When spinel Na2WO4 is calculated with PBEsol, the atomic volume is 13.6 A^3/atom. In experiments on it, the volume is 13.59 Å³/atom (298 K, diffraction).
When monoclinic CoCu (C2/m, no. 12) is calculated with PET-OMat-S (machine-learned potential), the atomic volume is 11.4 A^3/atom.
We ran PBE on C11b MoGe2 and found that its enthalpy of formation is -0.14 eV per atom.
When Hf_Ta in cubic Ta3Sn (Pm-3n, no. 223) (x_Hf = 16.7%) is calculated with PBEsol (remark: doubtful: the average over energy may be far from the value at the Fermi level itself, and can even change the other way), the average DOS within approximately ±0.4 eV of the Fermi level is 1.061 states/eV per atom.
We ran PBE on Mo_Ta in α-Ta2C (P-3m1, no. 164) (1 of 18 replaced) and found that its average DOS within approximately ±0.4 eV of the Fermi level is 0.295 states/eV per atom.
We ran PBEsol on Al4P3As (Amm2) and found that its atomic volume is 21.1 A^3/atom.
We ran PBEsol on a (11-20) slab of hexagonal TiS (P-6m2, no. 187) (film thickness 6.4 Å) and found that its average DOS within approximately ±0.2 eV of the Fermi level is 0.890 states/eV per atom.
When Ga4BiSb3 (I4mm) is calculated with PBE, the enthalpy of formation is 0.03 eV per atom.
When trigonal SnSi2 (P3m1, no. 156) is calculated with PW91 (remark: doubtful: it includes the strain energy of another functional's geometry), the enthalpy of formation is 0.17 eV per atom.
When a 2D sheet of monoclinic ordered WS1.5Se0.5 (P2_1/m, no. 11) (2-layer) is calculated with PET-MAD-S 1.6+D3(BJ) (machine-learned potential), the cleaving energy is 0.49 J m-2.
We ran PBE+D3(BJ) on hexagonal ordered GaTe0.5Se0.5 (P-6m2, no. 187) and found that its computed highest occupied to lowest unoccupied eigenvalue gap is 0.121 eV.
We ran LDA on rhombohedral ordered Mg0.5Zn0.5O (R-3m, no. 166) and found that its computed largest energy gap near the Fermi level is 2.626 eV and its computed highest occupied to lowest unoccupied eigenvalue gap is 2.626 eV. Measurements on Mg0.5Zn0.5O (alloy) find a band gap of 4.5 eV (film).
When WSTe (R3m) is calculated with PBE+D3(BJ), the computed largest energy gap near the Fermi level is 0.512 eV and the computed highest occupied to lowest unoccupied eigenvalue gap is 0.512 eV.
We ran LDA+U on a 2D sheet of rhombohedral NiClI (R3m, no. 160) (2-layer) and found that its largest on-site spin moment is 1.461 Bohr magnetons.
We ran PBE on monoclinic Ga3Al5Sb2As6 (Cm, no. 8) and found that its CBM effective mass is 0.05 m_0.
When tetragonal MoCrAl (I4mm, no. 107) is calculated with SevenNet-l3i5 (machine-learned potential), the atomic volume is 14.0 A^3/atom.